First-principles data

Crystal, Space group, Case, Functional, Remark, Result, expt.
rock-salt zirconium nitride, #225, +3% biaxial strain in the (110) plane, vdW-DF, -, volume 13.0 Å³ per atom, unstrained ZrN (Fm-3m): volume = 11.99 Å³/atom (diffraction)
Hg2SnS3, #164, -, PET-OMat-S (machine-learned potential), -, bulk modulus 60 GPa, -
Sc5In2N7, #139, -, GGA-PBE, -, energy of formation -1.24 eV per atom, -
Zn4S3Te, P3m1, -, GGA-PBEsol, doubtful: the gap is so narrow that the bands may be inverted, hole mass (harmonic mean over directions) 0.255 m_e, -
rock-salt titanium nitride, #225, +1.5% uniaxial strain along [110], PET-OMAD-S (machine-learned potential), without LO-TO splitting, top optical phonon 540 cm⁻¹, -
CaSnF4, #129, -, HSE06@PBE, -, calculated smallest direct gap 4.473 eV, -
aluminum tantalate, #15, at 3 GPa, GGA-PBEsol, -, volume 9.3 Å³ per atom, AlTaO4 (C2/m) at ambient pressure: volume = 11.73 Å³/atom (diffraction)
Na2PbSiO4, Pmmm, -, PBE+D3, doubtful: it includes the strain energy of another functional's geometry, energy of formation -1.53 eV per atom, -
β-mercury sulfide, -, -, PET-OMat-S (machine-learned potential), doubtful: it includes the strain energy of another functional's geometry, energy of formation -0.12 eV per atom, "formation enthalpy = -53.6 kJ/mol (metacinnabar, 298.15 K)"
GeSi2O6, #21, -1.5% biaxial strain in the (001) plane, DFT-LDA, -, "energy relative to the unstrained cell 2.143 meV/atom; mean in-plane stress, positive in tension -1.613 GPa", -
FeSi-type ruthenium monosilicide, -, -, LDA (VWN), -, calculated smallest direct gap 0.313 eV, band gap = 0.26 eV (electrical transport)
BiIn2SbTe6, #160, -1% biaxial strain in the (001) plane, PBE+D3(BJ), -, lattice constant a 4.268 Å; lattice constant c 59.37 Å; density 7.055 g/cm³; mean distance to the nearest neighbour 2.986 Å; shortest distance from In to its first shell of neighbours 2.900 Å; longest distance from In to its first shell of neighbours 3.104 Å, -
1T-hafnium diselenide, -, -0.5% biaxial strain in the (0001) plane, PET-OMat-S+D3(BJ) (machine-learned potential), -, lowest optical phonon at the zone centre (negative if imaginary) 87.55 cm⁻¹, -
tricobalt tellurate, #146, -, GGA-PBEsol, not the ground state, lattice constant a 5.120 Å; lattice constant c 13.83 Å; density 6.354 g/cm³; mean distance to the nearest neighbour 1.984 Å, "a = 5.187, c = 13.802 Å (300 K, neutron powder diffraction)"
Zn2SSe, #156, +2% biaxial strain in the (0001) plane, SevenNet-0 (machine-learned potential), -, "energy relative to the unstrained cell 6.275 meV/atom; mean in-plane stress, positive in tension 2.239 GPa", -
W2MoReS8, Imm2, -1.2% uniaxial strain along [100], optB88-vdW, -, "density of states within about 0.4 eV of the Fermi level 0.231 states/eV per atom; energy relative to the unstrained cell 1.213 meV/atom; uniaxial stress, positive in tension -1.942 GPa", -
Mg2SSe, P-4m2, -, AM05, -, calculated smallest direct gap 2.814 eV, -
InAuP2O6, C2, -, PBE+D3(BJ), -, mean distance from the Au site to its 2 nearest neighbours 2.168 Å, -
W2SbP2, #194, on the lattice of Cr2SbP2, rev-vdW-DF2, -, density of states within about 0.2 eV of the Fermi level 0.482 states/eV per atom, -
Sn3GeSi2N8, #44, -, DFT-LDA, -, hole mass (harmonic mean over directions) 0.889 m_e, -
MgCd2, #227, on the lattice of MgZn2, GGA-PBE, -, mean distance to the nearest neighbour 2.758 Å; mean distance from the Cd site to its 6 nearest neighbours 2.608 Å, -
IrCu3Al8, #5, -, r²SCAN, -, density of states within about 0.4 eV of the Fermi level 0.326 states/eV per atom, -
chromium sulfide bromide, #59, -0.8% uniaxial strain along [001], LDA (VWN), -, largest spin moment on one atom 2.777 μB, "unstrained CrSBr (orthorhombic FeOCl-type, Pmmn): ordered moment = 3.09 μB (for Cr, 1.8 K, neutron powder diffraction)"
In2PAs, I-42d, +0.5% uniaxial strain along [001], PET-MAD-S 1.6 (machine-learned potential), -, volume 27.1 Å³ per atom, -